Simulation summary

Formula, Symmetry, System, Theory, Remark, Result, lab value
SnGeS4, P2/m, -, PBE+D3(BJ), -, formation energy from the elements -0.42 eV/atom, -
monoclinic MnFeAs2O6, #8, -, MACE-MPA-0 (machine-learned potential), -, average volume per atom 13.7 A^3/atom, -
orthorhombic ordered Mg0.25Cd0.5Zn0.25S, #47, -, SevenNet-0 (machine-learned potential), -, formation energy from the elements -0.70 eV/atom, -
triclinic La2FeCoO6, #2, -, MACE-MPA-0 (machine-learned potential), -, G_Hill 40.02 GPa; Young's modulus (Voigt–Reuss–Hill average) 109.0 GPa; Poisson's ratio (Hill) 0.362; longitudinal wave speed c_L in a polycrystal 5.301 km/s; transverse sound velocity v_t of the polycrystalline aggregate 2.468 km/s; θ_D^el 358.0 K, -
TaNbP2, Pc, "+1.5% biaxial strain in the (001) plane, other dimensions held", DFT-PBEsol, -, mean nearest-neighbor separation 2.535 Å; min. Nb–1NN distance 2.534 Å; maximum distance from Nb to its first-shell neighbors 2.556 Å, -
SbInNi2O6, R3, +1% biaxial strain in the (0001) plane, HSE03, -, theoretical band gap E_g 2.29 eV, -
hexagonal Be (beryllium), #194, -, MACE-MPA-0 (machine-learned potential), -, c44 160.5 GPa; Poisson's ratio (Hill) 0.188; longitudinal wave speed c_L in a polycrystal 13.40 km/s; transverse sound velocity v_t of the polycrystalline aggregate 8.300 km/s; θ_D^el 1376 K, "C44 162.5 GPa (hcp, single crystal), Poisson's ratio 0.05 (293 K), longitudinal speed of sound 12890 m/s (293 K), transverse speed of sound 8880 m/s (293 K), Debye temperature 1440 K (compiled low-temperature limit)"
WTiO4, Cmmm, -, MACE-MPA-0 (machine-learned potential), doubtful: it relaxed to a cell whose proportions differ from the given one's by over 8%, minimum optical phonon frequency ω_min at the Γ point (imaginary modes negative) -140.3 cm^-1, -
orthorhombic ZrNbTi2O8, #21, -, LAK, doubtful: it includes the strain energy of another functional's geometry, formation energy from the elements -3.36 eV/atom, -
cubic perovskite calcium titanate, -, at 6 GPa, DFT (LDA), without LO-TO splitting, highest Γ-point phonon frequency 666 cm^-1, -
trigonal CdPbTe2, #156, -, PBEsol+D3(BJ), -, effective mass of electrons 0.29 m₀, -
cubic KScTi2O6, #225, -, DFT (LDA), -, B_0 210 GPa, -
tetragonal ordered Mg0.5Hg0.5I2, #115, -0.75% biaxial strain in the (001) plane, optB88-vdW, without LO-TO splitting, highest Γ-point phonon frequency 316 cm^-1, -
WC-type vanadium nitride, #187, +2% uniaxial strain along [1-100], SevenNet-l3i5 (machine-learned potential), -, average volume per atom 8.7 A^3/atom, unstrained VN (Fm-3m): volume 8.79 Å³/atom (diffraction)
LiMn4O8, R-3m, +1% uniaxial strain along [0001], DFT-PBEsol, -, unit-cell parameter a 5.635 Å; c-axis lattice parameter 15.18 Å; density ρ 4.233 g/cm3; mean nearest-neighbor separation 1.924 Å; min. O–1NN distance 1.892 Å; maximum distance from O to its first-shell neighbors 1.926 Å, -
tetragonal SrAuSi3, #107, -, PBE+D3, -, density of states within about 0.2 eV of the Fermi energy 0.247 states/eV per atom, -
monoclinic ordered Zn0.75Cd0.25S0.5Se0.25Te0.25, #8, +1% biaxial strain in the (001) plane, DFT (LDA), -, theoretical band gap E_g 0.29 eV, -
monoclinic Ti4MoAl3, #8, -1% biaxial strain in the (100) plane, DFT-r2SCAN, -, "density of states within about 0.2 eV of the Fermi energy 0.735 states/eV per atom; ΔE vs. the undeformed cell 2.667 meV/atom; average in-plane normal stress (+ tensile, − compressive) -2.194 GPa", -
trigonal ordered Ta0.75Nb0.25S1.75Se0.25, #156, -1.5% biaxial strain in the (0001) plane, r²SCAN+SOC, doubtful, density of states within about 0.4 eV of the Fermi energy 0.602 states/eV per atom, -
monoclinic NiCu, #12, -1.2% uniaxial strain along [010], DFT (LDA), -, average volume per atom 10.4 A^3/atom, -
cubic Rb2LiSbI6, #225, -, r²SCAN+SOC, doubtful: it includes the strain energy of another functional's geometry, formation energy from the elements -1.22 eV/atom, -
ZnCd2Se2Te, P3m1, -, DFT-PBE, -, formation energy from the elements -0.58 eV/atom, -
CdZnSSe, R3m, -1% biaxial strain in the (0001) plane, PET-OMat-S (machine-learned potential), -, minimum optical phonon frequency ω_min at the Γ point (imaginary modes negative) 47.32 cm^-1, -
monoclinic PbSe2O5 (lead diselenite), #14, -0.5% uniaxial strain along [010], DFT-PBEsol, -, m_h* (harmonic average over directions) 1.458 m₀; ΔE vs. the undeformed cell 0.170 meV/atom; uniaxial stress (tension positive) -0.367 GPa, -
ZrNbN2, P4/mmm, -, DFT-PBE, without LO-TO splitting, highest Γ-point phonon frequency 506 cm^-1, -
YGe2SbTe5, P3m1, -, HSE06@PBE, -, theoretical band gap E_g 0.76 eV, -
monoclinic ordered In0.4Ga0.6P0.4As0.6, #8, +1.5% biaxial strain in the (010) plane, DFT-PBEsol, -, maximum distance from In to its first-shell neighbors 2.651 Å; strain perpendicular to the (010) plane -0.865 %, -
trigonal ordered W0.5Mo0.5S1.5Se0.5, #156, +1% biaxial strain in the (0001) plane, PBE+D3(BJ), -, strain perpendicular to the (0001) plane -0.336 %, -
tetragonal Sr2TiNbO6, #123, -, SevenNet-0 (machine-learned potential), -, minimum optical phonon frequency ω_min at the Γ point (imaginary modes negative) -89.35 cm^-1, -
tetragonal Cs2Cu2TiSe4, #132, -, DFT-r2SCAN, -, effective mass of electrons 0.82 m₀, -
HfZrN2, P4/mmm, "-3% biaxial strain in the (001) plane, other dimensions held", DFT-PBEsol, -, minimum optical phonon frequency ω_min at the Γ point (imaginary modes negative) 186.6 cm^-1, -
rhombohedral ordered In0.5Ga0.5P0.5As0.5, #160, -, DFT-r2SCAN, -, unit-cell parameter a 4.087 Å; c-axis lattice parameter 40.26 Å; density ρ 4.968 g/cm3; mean nearest-neighbor separation 2.483 Å; min. Ga–1NN distance 2.442 Å; maximum distance from Ga to its first-shell neighbors 2.487 Å, -